| Compound | Space group | System | Functional | Remark | Result | observed |
|---|---|---|---|---|---|---|
| rock-salt chromium nitride | - | - | HSE06+D3 | - | calculated band gap 1.44 eV | - |
| Heusler Mn2VGa | Fm-3m | - | rVV10 | - | net spin moment 0.49 μ_B/atom | saturation moment per atom = 0.47 μB (L21, at 4.2 or 5 K) |
| Co2FeGa | Fm-3m | - | rVV10 | - | net spin moment 1.25 μ_B/atom | saturation moment per atom = 1.26 μB |
| MoF5 | C2/m | - | r²SCAN | - | spin contribution to the Mo magnetic moment 0.49 Bohr magnetons | - |
| antifluorite magnesium germanide | Fm-3m | - | r²SCAN | - | length of lattice vector a 6.368 Å | a = 6.38 Å (300 K) |
| Na2MoO4 | Fd-3m | - | HSE06+D3 | - | calculated lowest direct bandgap 6.20 eV | optical gap = 4.57 eV (absorption edge from [F(R)hv]^2 plot, UV-Vis diffuse reflectance) |
| RbPb2Cl5 | P21/c | - | PBE | - | formation energy -1.41 eV atom⁻¹ | - |
| dolomite (calcium magnesium carbonate) | - | - | revPBE+D3, Reuss's bound, as under hydrostatic pressure | - | bulk modulus K 86 GPa | bulk modulus = 94.9 GPa (dolomite, ordered, single crystal, ultrasonic) |
| AlB2-type hafnium diboride | P6/mmm | - | optB86b-vdW | - | c33 455 GPa; c44 264 GPa; c66 265 GPa | - |
| α-silver orthovanadate | - | - | MS2 | - | length of lattice vector a 9.863 Å; cell parameter along the b axis 5.035 Å; c-axis length 10.143 Å; β angle 115.30 deg | a = 10.188, b = 4.975, c = 10.201 Å (single crystal, 153 K, single-crystal X-ray diffraction, on the paper's own axes) |
| Rb5Li6B11O22 | C2 | - | vdW-DF-cx | - | average volume per atom 12.5 Å^3/atom | volume = 12.34 Å³/atom (153 K, diffraction) |
| Heusler Pd2HfAl | - | - | r2SCAN+rVV10 | - | cohesive energy per atom 5.66 eV atom⁻¹ | - |
| PrNi5 | P6/mmm | - | r2SCAN+rVV10 | - | P-wave velocity 5.37 km/s; transverse acoustic velocity 2.84 km/s; Debye temperature 393 K | Debye temperature = 334 K (calorimetric) |
| rock-salt nickel oxide | - | - | PBE0 | of the electrons alone, at long wavelengths | index of refraction 2.25; birefringence magnitude 0.000 | refractive index = 2.37 (293 K), size of the birefringence = 0.003 (at 590 nm, thin layer, single antiferromagnetic domain below Néel temperature, optic axis [111], approximate) |
| CaTa4O11 | P6322 | at the r2SCAN geometry | B3LYP | - | calculated lowest direct bandgap 5.52 eV | band gap = 4.5 eV (optical transmission) |
| filled skutterudite CeFe4P12 | - | - | r2SCAN+rVV10 | - | average volume per atom 13.7 Å^3/atom | - |
| CsNO3 | P31 | - | PBEsol | - | average volume per atom 17.3 Å^3/atom | volume = 18.00 Å³/atom (diffraction) |
| chalcopyrite zinc tin phosphide | I-42d | - | vdW-DF3-opt2 | without LO-TO splitting | maximum zone-center phonon frequency (no LO-TO splitting) 344 cm⁻¹ | - |
| monoclinic Cu6Sn5 | - | - | MS2 | - | length of lattice vector a 10.995 Å; cell parameter along the b axis 7.294 Å; c-axis length 9.801 Å; β angle 98.32 deg | a = 11.022, b = 7.282, c = 9.827 Å (on the paper's own axes) |
| yttrium barium copper oxide | Pmmm | - | rev-vdW-DF2 | - | bulk modulus K 123 GPa | bulk modulus = 103 GPa (oxygen-deficient O7-δ, high-pressure X-ray diffraction) |
| rutile iron(II) fluoride | - | - | optB86b-vdW | - | spin contribution to the Fe magnetic moment 3.30 Bohr magnetons | ordered moment = 4.05 μB (for Fe, at a low temperature) |
| uranium tetraboride | P4/mbm | - | vdW-DF-cx | - | net spin moment 0.00 μ_B/atom | - |
| cubic strontium titanate | - | - | r2SCAN0 | - | average volume per atom 11.7 Å^3/atom | volume = 11.91 Å³/atom (diffraction) |
| orthorhombic bismuth sulfide | - | after r2SCAN+rVV10 structural relaxation | B3LYP | - | calculated lowest direct bandgap 2.41 eV | Bi2S3 (Pnma): smallest direct gap = 1.7 eV (electrodeposited film) |